{"compound": "rock-salt BaO", "space_group": "Fm-3m", "system": "pressure: 4 GPa", "experiment": "BaO (Fm-3m) at ambient pressure: highest zone-centre phonon = 146 cm⁻¹ (infrared TO mode)", "method": "DFT (r2SCAN)", "remark": "without LO-TO splitting", "highest Γ-point phonon frequency [cm⁻¹]": 130}
{"compound": "lithium niobate-type MgTiO3", "system": "uniaxially strained by +2% along [11-20], zero transverse strain", "experiment": "unstrained MgTiO3 (R-3): highest zone-centre phonon = 714 cm⁻¹ (powder, 293 K, Raman spectroscopy)", "method": "DFT-PBEsol", "remark": "without LO-TO splitting", "highest Γ-point phonon frequency [cm⁻¹]": 769}